First-principles data

Q: What does r2SCAN give for Mg1 S2 Zn1 in No. 31?
A: The density is 2.911 g/cm^3, the mean distance to the closest neighbouring atom is 2.361 Å, the lattice constant a is 3.940 Å, the cell parameter along the b axis is 6.817 Å, the unit cell dimension c is 6.534 Å and the mean distance between the sulfur site and the 4 closest atoms is 2.395 Å.

Q: What does PET-OMat-S (machine-learned potential) give for In5 La2 Rh4 Zn1 in No. 65?
A: The Debye temperature from elastic constants is 225.4 K.

Q: What does r²SCAN0 give for Ag1 Cu1 In2 S1 Se1 Te2 in No. 1?
A: The calculated band gap is 1.84 eV.

Task: estimate the HSE06+D3(BJ) result for 1T-niobium ditelluride (-1.5% uniaxial strain along [1-100]).
Answer: minimum optical phonon frequency ω_min at the Γ point (imaginary modes negative) 122.0 1/cm

Q: What does r2SCAN give for Ba3 Cu2 O4 Se2 Sr1 in No. 107?
A: The volume per atom is 19.6 Å3/atom.

Q: What does HSE06 give for MgScZnPt in P4mm?
A: The calculated band gap is 0.00 eV.

Q: What does HSE06 give for Al2 As1 In2 P3 in No. 156?
A: The volume per atom is 23.6 Å3/atom.

Q: What does PBEsol give for orthorhombic magnesium silicon nitride (+0.75% biaxial strain in the (100) plane)?
A: The static relative permittivity is 9.0.
Experiment gives unstrained MgSiN2 (Pna21) a static permittivity of 10 (powder).